crystal & space group & system & method & result & experiment \\
\hline
spinel MgAl2S4 & - & - & HSE06 & calculated energy band gap 3.49 eV & MgAl2S4 (Pnma): band gap = 4.33 eV (single crystal, 13 K, optical absorption) \\
monoclinic CaY2Te4 (1 1 0) surface & P2/m, No. 10 & - & r2SCAN+rVV10 & surface formation energy 0.60 J m⁻² & - \\
tetragonal Bi2MgO6 & P4_2/mnm, No. 136 & treated as non-magnetic & r2SCAN & heat of formation -1.39 eV/atom & - \\
tetragonal ZnBeSe2 & I-42d, No. 122 & - & r2SCAN+rVV10 & smallest vertical gap to the next band up among states near the conduction band edge 0.09 eV; m*e along the lightest axis 0.30 m₀; electron effective mass in the heaviest direction 0.87 m₀; abs(Ec↑ − Ec↓) 0.00 eV; energy separation to the next conduction band at the CBM 0.09 eV; smallest separation ΔE_min to the next band for near-edge hole states 0.00 eV & - \\